DFT (PBEsol) run on SrCaPI (R3m) finished: n∞ (orientational average) = 2.471
TM run on Pd₃Si₂ (R-3m), -1.2% (0001) biaxial strain (remark: doubtful) finished: strain energy = 3.923 meV per atom
r2SCAN+rVV10 run on NbZn2 (P6/mmm) finished: volume per atom = 15.2 Å3/atom [lab value: NbZn2 (P63/mmc): volume 15.02 Å³/atom (diffraction)]
DFT (PBEsol) run on Ca₂CuO₂Br (R-3m) finished: elastic stiffness coefficient c33 = 111.4 GPa, elastic stiffness coefficient c44 = 19.98 GPa, Poisson's ratio (Voigt–Reuss–Hill average) = 0.326, polycrystalline P-wave velocity = 5.040 km/s, vt (polycrystal) = 2.563 km/s, elastic Debye temperature θD = 322.4 K